Ga3InSc2N6 (space group #6), (010)-plane biaxial strain: -0.75% | PBEsol | total energy per atom referenced to zero strain 1.778 meV/atom | average in-plane normal stress (+ tensile, − compressive) -3.433 GPa
AlNbN2 (space group #174) | PBE | density of states N(E) averaged over approximately E_F ± 0.4 eV 0.220 states/eV per atom
NdBC (space group #107) | PET-OMat-S (machine-learned potential) | formation energy from the elements 0.11 eV per atom
Al2ScLaO6 (space group #155) | TPSS | theoretical minimum direct band gap 3.985 eV
Ni2Pd2GeSi3 (space group #6), (001)-plane biaxial strain: -1.5% | LDA | density of states N(E) averaged over approximately E_F ± 0.2 eV 0.350 states/eV per atom
Sn2CuAg5 (space group #6), (001)-plane biaxial strain: +2% | PET-OMat-S (machine-learned potential) | total energy per atom referenced to zero strain 1.953 meV/atom | average in-plane normal stress (+ tensile, − compressive) 0.997 GPa
brucite MgH2O2 (space group P-3m1), +6.75% shear strain between [0001] and [1-100] | rev-vdW-DF2 | total energy per atom referenced to zero strain 3.550 meV/atom | shear stress 1.782 GPa
PbHfO3 (space group Pbam), +1% uniaxial strain along [010] | CHGNet 0.3.0 (machine-learned potential) | volume 14.4 Å3/atom; vs experiment: unstrained PbHfO3 (Pbam): volume = 14.12 Å³/atom (diffraction)
Ti4SSeTe6 (space group #156) | rev-vdW-DF2 | ρ 5.800 g cm⁻³ | mean nearest-neighbour (NN) spacing 2.694 angstrom | unit-cell edge length a 3.656 angstrom | lattice parameter c 26.42 angstrom | average Ti-site bond length (6 nearest neighbors) 2.721 angstrom
YInSc4N6 (space group #8) | PET-OMAD-S (machine-learned potential) | volume 11.9 Å3/atom
PbCdCs2Br6 (space group #225) | PBEsol | electron band mass 0.26 m_e
ordered Hf0.5Zr0.5O2 (space group #115) | BLYP | theoretical E_gap 4.11 eV
ScBiO2Te (space group I4mm) | PBEsol | theoretical minimum direct band gap 1.635 eV
ordered Hf0.25Ti0.75O2 (space group #21), under an applied pressure of 12 GPa | r²SCAN | theoretical minimum direct band gap 2.614 eV
AsF5 (space group #194) | optB88-vdW (remark: doubtful) | hole effective mass (harmonic mean over directions) 7.227 m_e
NaSbO3 (space group Pm-3m) | r²SCAN (remark: without LO-TO splitting) | highest phonon wavenumber at q = 0 (without LO–TO splitting) 775 cm^-1
ferroelectric NbLiO3 (space group #161), +1% [11-20] uniaxial strain | PBEsol | hole effective mass (harmonic mean over directions) 1.895 m_e | total energy per atom referenced to zero strain 0.443 meV/atom | uniaxial stress (tension positive) 1.675 GPa
Y2Ge2Te5 (space group P3m1), P3m1 order with 36% unlike pairs | PET-MAD-S 1.6 (machine-learned potential) (remark: doubtful: it includes the strain energy of another functional's geometry) | relative energy vs. the P-3m1 ordering with 29% heteroatomic pairs 14.23 meV/atom
MnCdPI (space group #8), (001)-plane biaxial strain: -2% | optB86b-vdW | net magnetic moment μ 0.00 μB per atom
AlScO3 (space group #155), (0001)-plane biaxial strain: -1% | rigid-ion Morse (force field) | volume 10.0 Å3/atom; vs experiment: unstrained AlScO3 (Pnma): volume = 9.30 Å³/atom (293 K, diffraction)
PbSiAs2 (space group #160), (0001)-plane biaxial strain: +0.75% | PBE+D3(BJ) (remark: without LO-TO splitting) | highest phonon wavenumber at q = 0 (without LO–TO splitting) 429 cm^-1
Co4Ba2P3As (space group #38) | PBE | formation energy from the elements -0.80 eV per atom
SnGe2C (space group #156) | r²SCAN+rVV10 | formation energy from the elements 0.47 eV per atom
ordered InP0.75As0.25 (space group #38) | WC (remark: doubtful: it includes the strain energy of another functional's geometry) | formation energy from the elements -0.19 eV per atom